YInSe3 [Pnma]
functional: DFT (LDA)
volume: 23.9 Å³/atom

Ag3VTe4 [P-43m], -1% biaxial strain in the (110) plane
functional: DFT-r2SCAN
volume: 32.6 Å³/atom

SnSi4C [#44], P = 8 GPa
functional: HISS
volume: 17.1 Å³/atom

Mg2In intermetallic [#189]
functional: PET-MAD-S 1.6 (machine-learned potential)
remark: doubtful: it relaxed to a cell whose proportions differ from the given one's by over 8%
volume: 22.3 Å³/atom

moganite (silicon dioxide)
functional: r²SCAN+D3(BJ)-ATM
volume: 12.3 Å³/atom
experimental value: volume 12.67 Å³/atom (298 K, diffraction)

Ti3CN2 [#164]
functional: DFT (LDA)
volume: 9.3 Å³/atom

niobium gallium fluoride NbGaF6 [#149]
functional: DFT-PBEsol
remark: doubtful
volume: 18.6 Å³/atom

GaZn2PN4 [#82], biaxially strained by +2% in the (001) plane
functional: PET-MAD-S 1.6 (machine-learned potential)
volume: 10.8 Å³/atom

rhombohedral bismuth(III) telluride [#166]
functional: DFT (LDA)
volume: 32.8 Å³/atom
experimental value: volume 33.87 Å³/atom (diffraction)

MgSnSe2 [P-3m1]
functional: PET-OMAD-S (machine-learned potential)
volume: 23.7 Å³/atom

palladium platinum chloride PdPtCl6 [#148]
functional: SG4
volume: 20.8 Å³/atom

Pb5S4Te [R-3m], -1% biaxial strain in the (11-20) plane
functional: PET-OMat-S (machine-learned potential)
volume: 28.3 Å³/atom